* C54 TiSi2: PET-OMAD-S (machine-learned potential) cell volume per atom 14 Å³ per atom [observed: volume 14.14 Å³/atom (diffraction)]
* fluorite CdF2, -1% (111) biaxial strain: DFT (PBE) computed lowest direct bandgap 3.417 eV [observed: unstrained CdF2 (Fm-3m): smallest direct gap 8.4 eV]
* KAuFeF5 in Imma: PBE+U cell volume per atom 18 Å³ per atom
* PdMn in Pm-3m, at 10 GPa: DFT (PBEsol) DOS within ~0.2 eV of EF 0.587 states/eV per atom, ⟨vF⟩ 5.740 10⁵ m/s, spin polarisation in the vicinity of the Fermi level -45.97 %, largest local spin magnetic moment μ_spin 3.791 μ_B [observed: PdMn (P4/mmm) at ambient pressure: ordered moment 4.4 μB (for Mn, neutron diffraction)]
* CaLaTa2O6 in Fm-3m: MACE-MPA-0 (machine-learned potential) bulk modulus 204 GPa
* GeSe, two-dimensional structure, under an in-plane biaxial strain of +1.5%: DFT (PBEsol) strain-induced change in total energy 3.792 meV/atom, mean in-plane 2D stress (positive = tensile) 0.941 N/m
* cubic Cu2Se in Fm-3m: r2SCAN meta-GGA cell parameter a 5.779 Å, ρ 7.090 g/cc, mean distance to the closest neighbouring atom 2.503 Å [observed: a = 5.731 Å (berzelianite, cubic), density 7.1 g/cm³ (α)]
* Y2Sc2GaN5 in I4/mmm: DFT (PBE) computed electronic band gap 0.3 eV
* LuH3O3 in P63, +3% (11-20) biaxial strain: DFT (PBEsol) electron band mass 0.46 m₀
* LaLuO3 in C2/m, +1% uniaxial strain parallel to [100]: r2SCAN meta-GGA (remark: doubtful) harmonic average of the effective mass of holes over crystal directions 2.140 m₀
* CsH2PO4 in P21: DFT (PBEsol) computed lowest direct bandgap 5.417 eV
* zinc blende ZnS in F-43m: SCAN (remark: doubtful; without LO-TO splitting) highest Γ-point phonon frequency 258 cm^-1 [observed: highest zone-centre phonon 277 cm⁻¹ (Raman scattering at room temperature)]
* InGaScAlO6 in Cm, +1.2% (001) biaxial strain: BLYP harmonic average of the effective mass of holes over crystal directions 2.886 m₀, strain-induced change in total energy 3.086 meV/atom, direction-averaged in-plane stress σip (positive for tension) 3.183 GPa
* cubic CsPbBr3 in Pm-3m: DFT (PBEsol) harmonic average of the effective mass of holes over crystal directions 0.133 m₀ [observed: CsPbBr3 (Pnma): hole mass 0.24 m_e (single crystal, angle-resolved photoelectron spectroscopy)]
* In5P3As2 in Cm, +2.4% uniaxial strain along [010]: GFN1-xTB (tight binding) cell volume per atom 27 Å³ per atom
* rock salt LaAs, +1.5% uniaxial strain parallel to [110]: PBE+D3(BJ) (remark: without LO-TO splitting) highest Γ-point phonon frequency 134 cm^-1